Simulation summary

According to optB86b-vdW, In2SSe2 [I4_1md] (remark: doubtful: it includes the strain energy of another functional's geometry) has an E_form of -0.47 eV per atom.
At the r²SCAN+rVV10 level, CaCsSCl [R3m] (using the CaTlSCl cell parameters) shows an average nearest-neighbor distance of 2.878 Å and an average distance from the Cs site to its 3 nearest neighbors of 3.270 Å.
According to LC-ωPBE, Zr2TaNb5S12 [P1] has a calculated electronic band gap of 5.65 eV.
According to HSE06, CaNiAlSi2 [I-4m2] (remark: without LO-TO splitting) has an ω_max(Γ) of 434 cm-1.
According to r²SCAN+rVV10, Y4CNO2 [I4/mmm] (remark: doubtful: it includes the strain energy of another functional's geometry) has an E_form of -2.40 eV per atom.
According to PBEsol, ZnPd2Cu [Fm-3m] has a softest optical mode frequency at q = 0 (negative if unstable) of 162.1 cm-1.
At the r2SCAN level, PtCu4 [I4/m] (remark: without LO-TO splitting) shows an ω_max(Γ) of 223 cm-1.
According to AM05, ZnGa4As4S [R3m] has an average electron effective mass of 0.05 m_0.
According to WC, ScCo2Ag [P4/mmm] has a DOS within ~0.2 eV of EF of 1.000 states/eV per atom, an average band velocity magnitude at EF of 2.227 10⁵ m/s, a DOS spin polarization near EF of -86.08 % and a largest local spin magnetic moment μ_spin of 1.013 μB.
According to HSE06, Pb5Se4Te [R3m] has an average electron effective mass of 0.62 m_0.
At the PBEsol level, Ag2La3In [P4/mmm] (remark: doubtful: the average over energy may be far from the value at the Fermi level itself, and can even change the other way) shows a DOS within ~0.2 eV of EF of 1.092 states/eV per atom.
At the PBEsol level, ordered Al0.25In0.375Ga0.375N [P3m1] shows a softest optical mode frequency at q = 0 (negative if unstable) of 46.07 cm-1, an isotropic average of the lattice thermal conductivity tensor at 300 K of 52.37 W m-1 K-1, a phonon thermal conductivity κph in the plane normal to c at 300 K of 67.92 W m-1 K-1, a phonon thermal conductivity along the c-axis at 300 K of 21.27 W m-1 K-1 and a κl,avg (300 K, no isotope scattering) of 54.84 W m-1 K-1.
According to MS0, L21 FeCo2Ge (uniaxial strain ∥ [111]: +1.6%) has a net magnetization of 1.50 μB/atom. Experiment gives unstrained FeCo2Ge (full-Heusler, Fm-3m) a saturation moment per atom of 1.385 μB.
At the r²SCAN+SOC level, TaTi3C4 [Pm-3m] shows an E_form of -1.03 eV per atom.
At the PET-OMat-S+D3(BJ) (machine-learned potential) level, SrGaAlTe4 [P4/nbm] shows an E_form of -0.77 eV per atom.
At the r²SCAN+SOC level, PbGe [Pmm2] shows a DOS within ~0.2 eV of EF of 0.150 states/eV per atom.
According to r²SCAN+rVV10, ScNi4Cu [F-43m] (at 6 GPa) has a mean atomic volume of 11.7 Å³/atom.
According to r2SCAN, ordered Ba2SeBr0.5Cl1.5 [Cm] (using the Sr4Se2BrCl3 cell parameters) has an average nearest-neighbor distance of 3.022 Å and an average distance from the Ba site to its 6 nearest neighbors of 3.117 Å.
At the PBE0 level, GaAl2As3 [I-4m2] (remark: doubtful: the k-mesh, or the interpolation on it, may be too coarse) shows a calculated electronic band gap of 2.68 eV.
At the MACE-MPA-0 (machine-learned potential) level, Mn2CuMoO6 [R3] shows a softest optical mode frequency at q = 0 (negative if unstable) of 99.53 cm-1.
At the PBEsol level, Sc2InAl3N6 [P-3m1] shows a softest optical mode frequency at q = 0 (negative if unstable) of 93.91 cm-1, an average high-frequency dielectric constant of 7.794, an isotropic average of the lattice thermal conductivity tensor at 300 K of 12.82 W m-1 K-1, a phonon thermal conductivity κph in the plane normal to c at 300 K of 14.14 W m-1 K-1, a phonon thermal conductivity along the c-axis at 300 K of 10.18 W m-1 K-1 and a κl,avg (300 K, no isotope scattering) of 12.83 W m-1 K-1.
According to r2SCAN, hexagonal titanium diboride (remark: doubtful: two programs disagree under PBEsol) has a room-temperature resistivity of 6.7 micro-ohm cm. As measured, it has a resistivity of 9 μΩ cm (298 K, probably sintered sample).
According to PET-OMat-S (machine-learned potential), Ag9Li [P4/mmm] has a mean atomic volume of 17.5 Å³/atom.
At the r2SCAN level, Mn2CoGe [F-43m] ((001) in-plane biaxial strain of -1%) shows a calculated electronic band gap of 0.00 eV.